DFT results

formula	symmetry	theory	result	experiment
NiSO4	Cmcm	r²SCAN+rVV10	theoretical smallest valence-to-conduction band separation at the same k-point 2.89 eV	-
MgGa3N3	P3m1	HSE06 hybrid DFT	theoretical smallest valence-to-conduction band separation at the same k-point 2.74 eV; D_calc 5.64 g/cc	-
SeOCl2	Pnma	r²SCAN+D4	theoretical smallest valence-to-conduction band separation at the same k-point 3.65 eV	-
HgAsO3	P-31m	HSE06 hybrid DFT	theoretical smallest valence-to-conduction band separation at the same k-point 2.92 eV	-
Ca3O2(OH)2	R-3m	HSE06 hybrid DFT	theoretical smallest valence-to-conduction band separation at the same k-point 5.94 eV	-
MgZrN2	R-3m	GGA-PBEsol	theoretical smallest valence-to-conduction band separation at the same k-point 2.02 eV	-
In3SeBr3	P21	HSE06 hybrid DFT	theoretical smallest valence-to-conduction band separation at the same k-point 1.95 eV	-
cubic CsLiMoO4	-	r²SCAN+rVV10	theoretical smallest valence-to-conduction band separation at the same k-point 5.03 eV	optical gap = 4.2 eV (single crystal, optical absorption edge)
HF	Cmc21	r2SCAN meta-GGA	theoretical smallest valence-to-conduction band separation at the same k-point 8.98 eV	-
LiCu2VO4	P-42m	HSE06 hybrid DFT	theoretical smallest valence-to-conduction band separation at the same k-point 2.36 eV	-
K2TiMoO6	R3m	HSE06 hybrid DFT	theoretical smallest valence-to-conduction band separation at the same k-point 3.23 eV	-
Ca3MgTiN4	P-1	HSE06 hybrid DFT	theoretical smallest valence-to-conduction band separation at the same k-point 3.15 eV	-
Li2GeSe3	Cmc21	HSE06 hybrid DFT	theoretical smallest valence-to-conduction band separation at the same k-point 1.47 eV	-
GaBrCl2	C2/m	HSE06 hybrid DFT	theoretical smallest valence-to-conduction band separation at the same k-point 5.13 eV	-
chalcopyrite CuAlSe2	I-42d	HSE06 hybrid DFT	theoretical smallest valence-to-conduction band separation at the same k-point 2.28 eV; D_calc 4.70 g/cc; energy relative to competing phases -77 meV/atom	band gap = 2.71 eV (chalcopyrite), density = 4.7 g/cm³ (chalcopyrite)
vacancy-ordered double perovskite Cs2ZrCl6	-	HSE06 hybrid DFT	theoretical smallest valence-to-conduction band separation at the same k-point 4.97 eV	Cs2ZrCl6 (Fm-3m): optical gap = 4.77 eV (nanostructure, UV-visible absorption onset)
Pb2InNbO6	Cm	HSE06 hybrid DFT	theoretical smallest valence-to-conduction band separation at the same k-point 3.71 eV; D_calc 8.30 g/cc; energy relative to competing phases 28 meV/atom	-
Na3NbO4	C2	HSE06 hybrid DFT	theoretical smallest valence-to-conduction band separation at the same k-point 5.77 eV	-
RbIBrCl	Pnma	r²SCAN+rVV10	theoretical smallest valence-to-conduction band separation at the same k-point 2.46 eV	-
SrSn2Cl6	Pnma	HSE06 hybrid DFT	theoretical smallest valence-to-conduction band separation at the same k-point 4.21 eV	-
TiO(SeO4)	P21/c	HSE06 hybrid DFT	theoretical smallest valence-to-conduction band separation at the same k-point 4.89 eV	-
Nb4Te2O13(TeO3)	P21	r²SCAN+D4	theoretical smallest valence-to-conduction band separation at the same k-point 2.79 eV	-
SnSe	Pmn21	HSE06 hybrid DFT	theoretical smallest valence-to-conduction band separation at the same k-point 1.17 eV	SnSe (orthorhombic (GeS-type, Pnma)): smallest direct gap = 1.07 eV (single crystal, 20 K, photoreflectance)
K6PdTe2	P-62m	HSE06 hybrid DFT	theoretical smallest valence-to-conduction band separation at the same k-point 1.88 eV	-
Rb2Au3TlSb2	R-3m	HSE06 hybrid DFT	theoretical smallest valence-to-conduction band separation at the same k-point 0.98 eV	-
Li5CdO3	P2/c	HSE06 hybrid DFT	theoretical smallest valence-to-conduction band separation at the same k-point 2.40 eV; D_calc 3.39 g/cc; energy relative to competing phases 37 meV/atom	-
BaSrBe4N4	P4/m	HSE06 hybrid DFT	theoretical smallest valence-to-conduction band separation at the same k-point 1.73 eV	-
K2Al2As2O7	R-3m	r2SCAN meta-GGA	theoretical smallest valence-to-conduction band separation at the same k-point 5.00 eV	-
TlGeI2Cl	Pm	HSE06 hybrid DFT	theoretical smallest valence-to-conduction band separation at the same k-point 2.48 eV	-
davemaoite (CaSiO3)	Pm-3m	HSE06 hybrid DFT	theoretical smallest valence-to-conduction band separation at the same k-point 6.93 eV	-
PdP4S6	F-43m	r²SCAN+rVV10	theoretical smallest valence-to-conduction band separation at the same k-point 1.26 eV	-
Rb2AgBr3	Pnma	r²SCAN+rVV10	theoretical smallest valence-to-conduction band separation at the same k-point 3.19 eV	-